DFT results

Formula  Symmetry  System  Method  Remark  Formation energy [eV/atom]  experiment
BaTi2HfO6  R32  -  r2SCAN meta-GGA  doubtful: it includes the strain energy of another functional's geometry  -3.12  -
MgH2  Pa-3  -  r2SCAN meta-GGA  -  -0.23  MgH2 (rutile, P42/mnm): formation enthalpy = -75.3 kJ/mol
Al₄HfC₄  #164  -  SevenNet-0 (machine-learned potential)  -  -0.34  -
ScFeAl₂O₆  #164  -  rSCAN  not the ground state; doubtful: it includes the strain energy of another functional's geometry  -3.04  -
Sr₂CdTeS₆  #87  -  GGA-PBEsol  -  -0.83  -
ordered SnS₁.₇₅Se₀.₂₅  #160  -  GGA-PBE  doubtful: it includes the strain energy of another functional's geometry  -0.36  -
Co₃PdSi₄  #146  -  r2SCAN meta-GGA  -  -0.39  -
Eu5Au2In4  Pbam  -  PBE+U  -  -0.57  -
Cd₇SnS₄Se₄  #65  -  GGA-PBE  doubtful: it includes the strain energy of another functional's geometry  -0.45  -
ordered W₀.₅Mo₀.₅Pt  #25  -  r2SCAN meta-GGA  -  -0.30  -
NaHTi2O5  Cm  -  GGA-PBE  doubtful: it includes the strain energy of another functional's geometry  -2.40  -
NbW₃CN₃  #156  -  DFT-LDA  doubtful: it includes the strain energy of another functional's geometry  -0.66  -
Sn3P4  P63/m  -  GGA-PBE  -  0.24  -
AlAsS₄  #65  -  GGA-PBE  -  -0.20  -
ordered WS₁.₅Se₀.₅  #187  ordering with P-6m2 symmetry, 20% of pairs unlike  rev-vdW-DF2  -  -0.87  -
V₃In₂N  #213  -  GGA-PBE  doubtful: it includes the strain energy of another functional's geometry  -0.08  -
beta-trisilicon tetranitride  -  -  GGA-PBE  -  -1.10  formation enthalpy = -828 kJ/mol (powder, 298.15 K, fluorine combustion calorimetry)
HfTiV₂Si₄  #47  -  optB88-vdW  doubtful: it includes the strain energy of another functional's geometry  -0.26  -
Ag₂AuSn  #225  -  GGA-PBEsol  -  -0.01  -
ordered Ta₀.₅Nb₀.₅P  #25  -  DFT-LDA  -  -1.07  -
Mg₅Cu₂O₇  #139  -  GGA-PBE  -  -2.07  -
MnPtS₂  #12  -  TPSS  doubtful: it includes the strain energy of another functional's geometry  -0.32  -
Ta₃Nb₄WC₄  #156  -  GGA-PBE  doubtful: it includes the strain energy of another functional's geometry  -0.54  -
TaSiC₂  #156  -  MACE-MPA-0 (machine-learned potential)  -  0.03  -